Simulation summary

Q: What does r2SCAN meta-GGA give for the RbAgH2Br4(010) surface (space group I222) (t_film = 12.1 Å) (remark: doubtful: the cells may differ in a second way, such as a distortion that only some of them made, so their differences needn't come from the stated change)?
A: The surface energy γ is 0.1 J/m².

Task: estimate the SCAN+rVV10 result for the point defect Br_Te (next to 1 Pd, 2 Pt and 1 Se) in PtPdTe2Se2 (space group Pc) (sublattice concentration 1/8) (remark: doubtful: it includes the strain energy of another functional's geometry).
Answer: ΔE_sub 0.4 eV

Q: What does PBEsol+DMFT give for the point defect Ti_Mg in chalcopyrite MgSiP2 (sublattice concentration 1/8)?
A: The largest lasting magnetic moment of any d shell in the paramagnetic regime is 1.866 Bohr magnetons and the largest instantaneous d-shell moment m_inst is 2.146 Bohr magnetons.

Task: estimate the GGA-PBEsol result for CsLiI2 (space group P4/nmm).
Answer: ΔEf -1.6 eV atom⁻¹

Q: What does AM05 give for the LaTi2Rh2(100) surface (space group I4/mmm) (t_film = 8.5 Å)?
A: The N(E) within ~0.2 eV of EF is 1.308 states/eV per atom.

Task: estimate the GGA-PBEsol result for Sb substituting for As in Tl2CuAsO4 (space group P21) (1 in 4) (remark: doubtful: two programs disagree under PBEsol).
Answer: ΔE_sub 1.0 eV

Task: estimate the DFT-LDA result for the point defect Zn_Cu (site 1 of 3) in MgCu9Sn2 (space group R-3m) (11.1% Zn-doped).
Answer: N(E) within ~0.4 eV of EF 0.315 states/eV per atom

Q: What does HSE06 hybrid DFT give for the point defect v_In^× in Sr3RhIn3Sn2 (space group P31m) (27-atom supercell, referenced to the pure elements) (remark: doubtful: it includes the strain energy of another functional's geometry)?
A: The E_form is 1.4 eV.

Task: estimate the PBEsol+D3(BJ) result for the CaCu2In(001) surface (space group Pmma) (t_film = 21.5 Å) (remark: doubtful: it includes the strain energy of another functional's geometry).
Answer: surface energy γ 1.2 J/m²

Task: estimate the r2SCAN meta-GGA result for Zn4Hg4TeSSe6 (space group Pm).
Answer: mass density 6.710 g/cm^3, average distance from each atom to its closest neighbor 2.516 Å, cell length a 7.240 Å, unit-cell parameter b 4.178 Å, cell length c 14.09 Å and conventional unit cell angle β 99.78 degrees

Task: estimate the optPBE-vdW result for the point defect Pt_Rh (11-fold site) in ScRh6P4 (space group P-6) (sublattice concentration 1/18) (remark: doubtful: it includes the strain energy of another functional's geometry).
Answer: ΔE_sub 0.6 eV

Task: estimate the r2SCAN meta-GGA result for Hf4CN (space group I41md).
Answer: cell length a 7.587 Å, cell length c 6.595 Å, mass density 12.95 g/cm^3, average distance from each atom to its closest neighbor 2.243 Å and shortest interatomic contact 2.228 Å

Q: What does r2SCAN meta-GGA give for the point defect v_Nb^× in Ta7NbN4 (space group P3m1) (48-atom host supercell)?
A: The N(E) within ~0.4 eV of EF is 0.418 states/eV per atom.

Task: estimate the BEEF-vdW result for TlCuTiSe3 (space group P21/m).
Answer: onset of the high-absorption region (α ≥ 10/μm) 1.170 eV, reflectance at 589 nm 40.62 %, n(589 nm) 3.487, extinction coefficient κ (λ = 589 nm) 1.832, n(193 nm) 1.410 and extinction coefficient κ (λ = 193 nm) 1.710

Q: What does HSE12s give for LiO (space group Pnma)?
A: The calculated bandgap is 5.2 eV.
When LiO (P63/mmc) is measured, the optical gap is 3.0 eV (powder, 295 K, UV/Vis diffuse reflectance).

Q: What does r2SCAN meta-GGA give for the point defect As_Ge (9-fold site) in Y5Ge3 (space group Fmmm) (sublattice concentration 1/12)?
A: The cell length a is 11.03 Å, the unit-cell parameter b is 10.99 Å, the cell length c is 13.28 Å, the mean distance between the dopant and its 9 nearest neighbours is 3.024 Å and the volume change per atom is -0.159 %.